- K2Na2PBr (P4mm): DFT (LDA) lowest zone-center optical phonon frequency (negative if imaginary) 63.54 cm^-1
- NiSc (Pm-3m), +1.5% biaxial strain in the (001) plane: DFT (r2SCAN) lowest zone-center optical phonon frequency (negative if imaginary) 194.3 cm^-1
- L12 TaIr3: DFT-PBE lowest zone-center optical phonon frequency (negative if imaginary) 121.5 cm^-1
- Y2GeSiO7 (Pm): MACE-MPA-0 (machine-learned potential) lowest zone-center optical phonon frequency (negative if imaginary) 90.49 cm^-1
- rhombohedral Sb: DFT-PBEsol lowest zone-center optical phonon frequency (negative if imaginary) 88.84 cm^-1
- In4SbP3 (P-43m): r2SCAN+D3(BJ)-ATM lowest zone-center optical phonon frequency (negative if imaginary) 56.32 cm^-1
- 1T-SnSe2, +1.5% uniaxial strain along [1-100]: MACE-MPA-0+D3(BJ) (machine-learned potential) lowest zone-center optical phonon frequency (negative if imaginary) 115.9 cm^-1
- cubic BaF2: DFT-PBEsol lowest zone-center optical phonon frequency (negative if imaginary) 185.8 cm^-1, relative permittivity εr (electronic contribution, averaged over directions) 2.391, long-wavelength index of refraction (isotropic average) 1.546, birefringence (ne − no) 0.000; vs experiment: electronic permittivity = 2.15, refractive index = 1.475 (cubic, at 589 nm)
- VFeSb (F-43m): PBE+U lowest zone-center optical phonon frequency (negative if imaginary) 219.4 cm^-1
- Sc3Al2N5 (C2/m): PET-OMAD-S (machine-learned potential) lowest zone-center optical phonon frequency (negative if imaginary) 189.4 cm^-1
- Mg2CdZnO4 (P4mm): SevenNet-l3i5 (machine-learned potential) lowest zone-center optical phonon frequency (negative if imaginary) 83.28 cm^-1
- Li3In (Fm-3m): revPBE lowest zone-center optical phonon frequency (negative if imaginary) 206.8 cm^-1
- Ba2SrTi3O9 (Pm): MACE-MPA-0+D3(BJ) (machine-learned potential) lowest zone-center optical phonon frequency (negative if imaginary) -85.92 cm^-1
- KCuTiN2 (P-4m2), -0.5% biaxial strain in the (001) plane: PET-OMAD-S (machine-learned potential) lowest zone-center optical phonon frequency (negative if imaginary) 86.24 cm^-1
- GaAlP2 (P3m1), +0.8% uniaxial strain along [0001]: PET-MAD-S 1.6 (machine-learned potential) lowest zone-center optical phonon frequency (negative if imaginary) 98.32 cm^-1
- wurtzite BP: PET-OMat-S (machine-learned potential) lowest zone-center optical phonon frequency (negative if imaginary) 215.5 cm^-1
- BaCd3Te4 (Pm-3m): MACE-MPA-0 (machine-learned potential) lowest zone-center optical phonon frequency (negative if imaginary) -53.65 cm^-1
- Cu3TaS4 (P-43m), on the lattice of Cu3TaSe4: DFT-PBE lowest zone-center optical phonon frequency (negative if imaginary) 73.40 cm^-1, relative permittivity εr (electronic contribution, averaged over directions) 5.485, long-wavelength index of refraction (isotropic average) 2.342, birefringence (ne − no) 0.000; vs experiment: Cu3TaS4 (P-43m): refractive index = 2.45 (film, at 477 nm, optical interference fringes)
- demicheleite-(Br) (BiSBr) (Pnma), -3% biaxial strain in the (100) plane: PBE+D3(BJ) lowest zone-center optical phonon frequency (negative if imaginary) 28.30 cm^-1, relative permittivity εr (electronic contribution, averaged over directions) 9.063, long-wavelength index of refraction (isotropic average) 3.011
- fluorite-type CoSi2, +2.4% uniaxial strain along [111]: DFT-PBEsol lowest zone-center optical phonon frequency (negative if imaginary) 324.0 cm^-1
- MnFe (P4/mmm), -3% biaxial strain in the (100) plane: PET-OMat-S (machine-learned potential) lowest zone-center optical phonon frequency (negative if imaginary) 198.4 cm^-1
- LaRe2SiC (Cmcm): PET-OMat-S (machine-learned potential) lowest zone-center optical phonon frequency (negative if imaginary) 43.92 cm^-1
- HfNF (F-43m): DFT-PBEsol lowest zone-center optical phonon frequency (negative if imaginary) 249.6 cm^-1, relative permittivity εr (electronic contribution, averaged over directions) 6.139
- L10 NiFe (P4/mmm), +0.5% biaxial strain in the (001) plane: EAM (force field) lowest zone-center optical phonon frequency (negative if imaginary) 381.9 cm^-1
- Pb2Zn3S4Se (Imm2): PET-OMat-S (machine-learned potential) lowest zone-center optical phonon frequency (negative if imaginary) -48.33 cm^-1
- SrIn2As2 (P6_3/mmc): DFT (LDA) lowest zone-center optical phonon frequency (negative if imaginary) 30.10 cm^-1
- Al4O4TeSe (Cmmm): SevenNet-l3i5 (machine-learned potential) lowest zone-center optical phonon frequency (negative if imaginary) -174.4 cm^-1
- Al2PSb (R3m): SevenNet-l3i5+D3(BJ) (machine-learned potential) lowest zone-center optical phonon frequency (negative if imaginary) 79.14 cm^-1
- MgZn3S2Te2 (P3m1): DFT-PBE lowest zone-center optical phonon frequency (negative if imaginary) 33.49 cm^-1
- C15 ZrW2, -1.2% biaxial strain in the (001) plane: EAM (force field) lowest zone-center optical phonon frequency (negative if imaginary) 85.73 cm^-1
- LaAg2 (P6/mmm): DFT (r2SCAN) lowest zone-center optical phonon frequency (negative if imaginary) 74.61 cm^-1
- hexagonal HfB2, -1.6% uniaxial strain along [0001]: DFT (r2SCAN) lowest zone-center optical phonon frequency (negative if imaginary) 459.1 cm^-1